cubic Ti3Zn [Pm-3m] by GGA-PBEsol (remark: doubtful) → mean Fermi velocity 1.900 10⁵ m/s
HfSi2GeO8 [P2/m] by GGA-PBE → mean electron effective mass 0.56 m_e
orthorhombic O4RuTa [Pmn21] by r²SCAN (remark: doubtful: it includes the strain energy of another functional's geometry) → formation energy -2.15 eV/atom
thiospinel CuS4Ti2 [Fd-3m], +2% (001) biaxial strain by GGA-PBEsol → calculated band gap 0.00 eV; vs experimental value: unstrained CuS4Ti2 (Fd-3m): band gap = 0 eV (a metal, no gap)
monoclinic La2OSe2 [P21/c], -1.6% (001) biaxial strain by PET-MAD-S 1.6 (machine-learned potential) → energy relative to the unstrained cell 4.483 meV/atom, mean in-plane stress, positive in tension -1.855 GPa
NaBiSe2 [Imma] by GGA-PBE → density 6.011 g/cm³, mean distance to the nearest neighbour 2.968 Å, lattice constant a 8.406 Å, lattice constant b 12.10 Å, lattice constant c 8.473 Å; vs experimental value: NaBiSe2 (NaCl type, disordered cations, Fm-3m): density = 6.4 g/cm³ (powder, pycnometer)
PtSe4Sn, freestanding sheet, isotropic in-plane strain of -1% by GGA-PBEsol → electron affinity 4.63 eV
tetragonal BaCuO5RuY [P4mm], -0.8% (001) biaxial strain by GGA-PBEsol (remark: doubtful) → largest spin moment on one atom 0.211 μB
hexagonal ClPRb4 [P-6m2], keeping the Cs4PCl lattice by WC → calculated band gap 0.00 eV
trigonal Fe2MnNi [P3m1] by GGA-PBE (remark: doubtful) → volume 10.7 Å³/atom
CaAl2ZrO6 [Imm2] by GGA-PBEsol → volume 9.9 Å³/atom
hexagonal ordered W0.25Mo0.75O2 [P-6m2] by GGA-PBE → calculated smallest direct gap 1.347 eV
LaYTi2O6 [P4/mmm] by GGA-PBEsol → calculated band gap 0.00 eV
orthorhombic Co3Pd [Imm2], non-spin-polarized by GGA-PBEsol (remark: doubtful: it includes the strain energy of another functional's geometry) → energy relative to the ferromagnetic start 310.1 meV per Co atom
tetragonal ordered Sn0.25Si0.75 [P-4m2] by GW (G0W0@PBE) → calculated band gap 0.70 eV
orthorhombic O6Pb3Te [Cmcm] by HSE06@PBE → calculated band gap 2.16 eV